Computed values

When Cd3ZnTe2Se2 (Fmm2) (P1 order with 67% unlike pairs) is calculated with Stillinger-Weber (force field), the ΔE relative to the C2 configuration is 5.445 meV atom⁻¹.
We ran PBEsol+D3 on CO2 phase III (at 6 gigapascals) and found that its volume is 10 Å³ per atom. Experiment gives CO2 (Pa-3) at ambient pressure a volume of 14.82 Å³/atom (150 K, diffraction).
When orthorhombic YSi2 (Cmcm, no. 63) is calculated with AM05, the electronic DOS in a window of about ±0.2 eV centered on the Fermi energy is 0.476 states/eV per atom.
We ran EAM (force field) on rhombohedral Cu4Al3 (R3, no. 146) and found that its shear modulus (VRH average) is 52.03 GPa, its Young's modulus (Voigt–Reuss–Hill average) is 139.9 GPa, its Poisson's ratio νH in the Hill approximation is 0.344, its longitudinal wave speed cL in a polycrystal is 5.947 km s⁻¹, its polycrystalline transverse sound velocity is 2.899 km s⁻¹ and its elastic-constant Debye temperature TD is 414.1 K.
When permingeatite (Cu3SbSe4) is calculated with PET-OMat-S (machine-learned potential), the volume is 23 Å³ per atom. Experimentally, it has a volume of 22.59 Å³/atom (diffraction).
We ran DFT-PBEsol on rhombohedral YNiCuZn (R3m, no. 160) (uniaxial [11-20] strain of -1%) and found that its volume is 16 Å³ per atom.
We ran mBEEF on CsGeO6Cl (P312) (-0.8% uniaxial strain along [11-20]) and found that its calculated smallest direct gap is 3.070 eV.
We ran SevenNet-0 (machine-learned potential) on Nb5W4Co (P4/mmm) (+3% biaxial strain in the (100) plane, other dimensions held) (remark: not the ground state) and found that its strain energy per atom is 41.84 meV atom⁻¹ and its mean in-plane stress (negative in compression) is 12.39 GPa.
When orthorhombic Mn5In (Cmmm, no. 65) (uniaxial [010] strain of -2%) is calculated with DFT-PBEsol, the electronic DOS in a window of about ±0.2 eV centered on the Fermi energy is 0.996 states/eV per atom, the electron spin polarization in an energy window around EF is 2.55 %, the max. atomic spin moment ms is 3.063 Bohr magnetons, the strain energy per atom is 2.021 meV atom⁻¹ and the stress along the uniaxial loading direction (positive for tension) is -2.578 GPa.
We ran r2SCAN+D3(BJ) on monoclinic C2H5Cl (P21/c, no. 14) (at 3 gigapascals) (remark: without LO-TO splitting) and found that its highest phonon wavenumber at q = 0 (without LO–TO splitting) is 3203 cm⁻¹.
We ran DFT (LDA) on monoclinic C5H3BrOS (P21/c, no. 14) (remark: doubtful: it includes the strain energy of another functional's geometry) and found that its heat of formation is -0.1 eV per atom.
We ran PET-OMat-S (machine-learned potential) on tetragonal LaCoGa6 (P4/mmm, no. 123) and found that its shear modulus (VRH average) is 40.59 GPa, its Young's modulus (Voigt–Reuss–Hill average) is 103.8 GPa, its elastic stiffness coefficient c11 is 125.7 GPa, its elastic stiffness coefficient c12 is 52.78 GPa, its elastic stiffness coefficient c13 is 52.45 GPa and its elastic stiffness coefficient c33 is 136.3 GPa.